First-principles data

BaFeCoAs2 (I-4m2), biaxially strained by +2.4% in the (100) plane
functional: PBE
cell volume per atom: 21 Å³ per atom

Sn3Si5C4Ge4 (P3m1)
functional: PET-OMAD-S (machine-learned potential)
bulk modulus B0: 97 GPa

MgLa2TiO6 (P4/mmm)
functional: PBEsol
remark: doubtful
CBM effective mass: 0.60 m_0

TaNb3CB3 (R3m)
functional: MACE-MPA-0 (machine-learned potential)
remark: without LO-TO splitting
highest Γ-point phonon frequency: 677 cm⁻¹

Na3SbS4 (I-43m)
functional: r2SCAN
cell volume per atom: 23 Å³ per atom
measured: Na3SbS4 (P-421c): volume 23.39 Å³/atom (diffraction)

Mo4S7Se (P3m1), at 3 GPa
functional: PBE+D3(BJ)
hole effective mass (harmonic mean over directions): 0.777 m_0

InAl4N5 (R3m), on the lattice of InGa4N5
functional: PBE
avg. NN distance rNN: 1.962 Å
average distance from the Al site to its 4 nearest neighbors: 1.982 Å

C11b Hf2Cu
functional: PET-OMat-S (machine-learned potential)
cell volume per atom: 19 Å³ per atom
measured: volume 18.64 Å³/atom (diffraction)

PtPdGeSi (Pmn21), uniaxial strain ∥ [001]: +2%
functional: SevenNet-0 (machine-learned potential)
total energy per atom referenced to zero strain: 0.948 meV atom⁻¹
uniaxial stress (+ tensile, − compressive): 0.949 GPa

GaRu3C (Pm-3m)
functional: PBE
D_calc: 9.854 g/cm³
avg. NN distance rNN: 2.175 Å
lattice parameter a: 4.018 Å
average distance from the Ga site to its 12 nearest neighbors: 2.841 Å

AuO2 (Fd-3m)
functional: rVV10
lowest zone-centre optic mode frequency (negative when imaginary): -340.6 cm⁻¹

Mg2CdZnO4 (P3m1), biaxially strained by +1.2% in the (11-20) plane
functional: LDA
total energy per atom referenced to zero strain: 1.735 meV atom⁻¹
average in-plane stress (σxx + σyy)/2 (tensile > 0): 1.882 GPa